Simulation summary

crystal  space group  case  method  remark  result  experiment
beta-Sn3N4  P63/m  -  PBE  -  energy relative to the I-43d structure -23.22 meV/atom  -
SnSi4Ge11  Pm  +2% biaxial strain in the (010) plane, other dimensions held  MACE-MPA-0 (machine-learned potential)  -  energy relative to the unstrained cell 9.806 meV/atom; mean in-plane stress, positive in tension 3.186 GPa  -
GeGaSbSe$_{4}$  I$\bar{4}$m2  -  rev-vdW-DF2  -  volume 25.4 Å³ per atom  -
Ti2Si3C5  P3m1  -  PBE  -  mean electron effective mass 0.70 electron masses  -
Cu$_{3}$CeBa$_{2}$O$_{7}$  Pmmm  -  PBEsol  -  calculated band gap 0.00 eV  -
Ni$_{6}$Pt$_{3}$Fe$_{2}$Mn  Pmm2  +3.6% biaxial strain in the (100) plane, other dimensions held  LAK  -  net magnetic moment 1.36 μB per atom  -
Sn$_{4}$Cu$_{2}$AuCo  P3m1  -3% uniaxial strain along [11-20]  PET-OMat-S (machine-learned potential)  -  energy relative to the unstrained cell 2.728 meV/atom; uniaxial stress, positive in tension -1.361 GPa  -
PbBaPI  Pmm2  -  PBE  -  density 4.250 g/cm³; mean distance to the nearest neighbour 2.999 Å; lattice constant a 4.400 Å; lattice constant b 5.256 Å; lattice constant c 8.488 Å; mean distance from the P site to its 4 nearest neighbours 2.934 Å  -
GaSbN$_{2}$  P3m1  -  PBE  -  volume 17.1 Å³ per atom  -
L12 Au$_{3}$Pd  Pm$\bar{3}$m  -  LDA  -  formation energy -0.07 eV per atom  Au3Pd (alloy, Fm-3m): formation enthalpy -32 kJ/mol, or -0.082 eV/atom (298 K, direct reaction calorimetry)
ordered Sn$_{0.25}$Si$_{0.75}$  Fmm2  -  r2SCAN  doubtful: it includes the strain energy of another functional's geometry  formation energy 0.21 eV per atom  -
hexagonal close-packed lutetium  -  +3% biaxial strain in the (0001) plane  PET-OMAD-S (machine-learned potential)  -  energy relative to the unstrained cell 15.70 meV/atom; mean in-plane stress, positive in tension 2.961 GPa  -